First-principles data

Crystal; Space group; Case; Method; Remark; Result; experiment
Al1 Ni8; I4/mmm; -; PBEsol; -; bulk modulus B 219 GPa; -
Pb2Sn2SeTe3; P1; Cl substituting for Se, 1 in 4; PBEsol; doubtful; substitutional energy -0.20 eV; -
C4 Hf5 N1; C2/m; (110) slab, thickness t = 12.3 Å; r2SCAN; -; work function Φ 3.59 eV; -
In1 S1 Y3; Cmcm; -; PET-OMat-S (machine-learned potential); without LO-TO splitting; highest optical phonon frequency at Γ 325 cm^-1; -
Al1 Ga4 N2 P3; R3m; (11-20) slab, thickness t = 7.2 Å; r2SCAN; -; IP 5.64 eV; -
Ca1 Pd7 Ta8; Cm; two solute atoms near each other; r2SCAN; -; E_int of the pair (< 0 for attraction) -0.351 eV; -
Ni1 Ru1 Si2 Ta2; R3m; (11-20) slab, thickness t = 6.1 Å; PBEsol; -; E_surf 2.64 J m-2; -
Ba2SrCa; R3m; (11-20) surface, 4.2 Å film; PBEsol; doubtful: the cells may differ in a second way, such as a distortion that only some of them made, so their differences needn't come from the stated change; DOS within ~0.2 eV of EF 1.995 states/eV per atom; -
Ba2ThS6; P42/nmc; (100) surface, 8.2 Å film; PBEsol; -; calculated VBM–CBM gap 0.52 eV; bulk Ba2ThS6 (P42/nmc): band gap 2.46 eV (optical measurement)
MAX-phase V2GaC; -; Li_Ga center, site fraction 1/8; HSE06; -; substitutional energy 1.13 eV; -
Al2 Co1 Hf1; -; (001) surface slab, film thickness ~13 Å, plane indexed on the ordered lattice, Sn replacing the outermost Al atoms; WC; -; work function Φ 4.27 eV; -
Cu1 O6 V2; P-1; -; PBEsol+SOC; -; net spin moment 0.11 Bohr magnetons per atom; -
CaIrIn4; Pmma; (001) surface, 7.4 Å film; r2SCAN; -; E_surf 0.95 J m-2; -
HfTa3C2; P-3m1; -; MACE-MPA-0 (machine-learned potential); -; "modulus of rigidity (Hill average) 90.36 GPa; Young's modulus (Voigt–Reuss–Hill average) 237.9 GPa; elastic stiffness constant C11 406.1 GPa; elastic stiffness constant C12 138.0 GPa; elastic stiffness constant C13 127.9 GPa; elastic stiffness constant C33 351.4 GPa"; -
N1 Ti1 Zr1; Pmn21; -; LDA; -; calculated VBM–CBM gap 0.00 eV; -
Li2CaAg2As2; R-3m; (10-11) surface, 3.7 Å film; HISS; doubtful; calculated minimum vertical band gap 0.357 eV; -